When the (110) surface of Co [Fm-3m] (7.5 Å film) is calculated with DFT (PBEsol), the calculated energy band gap is 0.00 eV. Measurements on bulk Co (A1, Fm-3m) find a band gap of 0 eV (metallic, no gap). When MgZnS2 (magnesium zinc sulfide) [P-4m2] is calculated with DFT (PBEsol), the calculated energy band gap is 2.54 eV. When Zn2SiGeN4 [P21] is calculated with HSE06@PBE, the calculated energy band gap is 3.60 eV. We ran DFT-LDA on Pb3SSeTe [I4mm] and found that its calculated energy band gap is 0.27 eV. When the (110) surface of B2 NiAl [Pm-3m] (8.0 Å film) is calculated with DFT-LDA, the calculated energy band gap is 0.00 eV. When bulk NiAl (CsCl structure, Pm-3m) is measured, the band gap is 0 eV (metallic, no gap). We ran PW91 on a (10-10) film of Ru (about 12 Å thick, with Ir for the outermost Ru) and found that its calculated energy band gap is 0.00 eV. When Sn3GeSi4C8 [R3m] is calculated with AM05, the calculated energy band gap is 0.87 eV. We ran DFT (r2SCAN) on Hf2GeN4 [Imma] and found that its calculated energy band gap is 1.36 eV. We ran DFT-LDA on the (10-10) surface of 4H-SiC [P63mc] (5.4 Å film, hydrogen-capped) and found that its calculated energy band gap is 3.10 eV. When bulk SiC (4H, P63mc) is measured, the band gap is 3.2 eV (scanning tunnelling spectroscopy). When bismuth(III) fluoride [Pm-3m] is calculated with HSE06@PBE, the calculated energy band gap is 4.10 eV. We ran WC on a (0001)-oriented hexagonal close-packed zinc metal surface (d_slab = 12.3 Å) and found that its calculated energy band gap is 0.00 eV. As measured, bulk Zn (P63/mmc) has a band gap of 0 eV (a metal, no gap). We ran HSE06@PBE on a sheet of WMoS4 [Pm] (2 layers) and found that its calculated energy band gap is 1.80 eV. Measurements on WMoS4 (alloy, P63/mmc) find a band gap of 2.2 eV (1 layer, 300 K, scanning tunnelling spectroscopy). We ran DFT-LDA on NbNiSi (niobium nickel silicide) [P42/mmc] and found that its calculated energy band gap is 0.00 eV. When ScHO2 [Cmc21] is calculated with optB88-vdW, the calculated energy band gap is 4.46 eV. We ran r2SCAN+D3(BJ) on a sheet of MgCl2 [Pmma] (3 layers) and found that its calculated energy band gap is 5.28 eV. In the lab, bulk MgCl2 (R-3m) shows a band gap of 9.2 eV. When a (001)-oriented intermetallic NiAu surface [C2/m] (d_slab = 8.6 Å) is calculated with DFT (PBEsol), the calculated energy band gap is 0.00 eV. When Zn6P3IBr2 [P31m] is calculated with DFT (r2SCAN), the calculated energy band gap is 0.59 eV. We ran DFT (PBE) on a film with its surfaces parallel to the (111) planes of elemental potassium (film thickness ~12 Å) and found that its calculated energy band gap is 0.00 eV. We ran DFT (PBE) on the (010) surface of MoGeO4 [Cmmm] (6.7 Å film) (remark: not the ground state) and found that its calculated energy band gap is 0.00 eV. We ran DFT (r2SCAN) on a (001)-oriented rock-salt yttrium monobismuthide surface [Fm-3m] (d_slab = 15.6 Å) and found that its calculated energy band gap is 0.00 eV. In the lab, bulk YBi (Fm-3m) shows a band gap of 0 eV (metallic, no gap). We ran PBE+D3(BJ) on a (110)-oriented surface of CsRbCl2 (cesium rubidium chloride) [P4/mmm] (d_slab = 10.1 Å) and found that its calculated energy band gap is 4.61 eV. We ran PBE0@PBE on In3AlO6 (indium aluminum oxide) [R3] and found that its calculated energy band gap is 4.04 eV. When indium monophosphide is calculated with DFT (PBEsol), the calculated energy band gap is 0.57 eV. In experiments on it, the band gap is 1.35 eV (cubic (-43m)). When a (0001)-oriented α-aluminum(III) oxide surface (d_slab = 6.6 Å) is calculated with HSE06@PBE, the calculated energy band gap is 6.59 eV. Experimentally, bulk Al2O3 (α, R-3c) has a band gap of 8.7 eV (single crystal).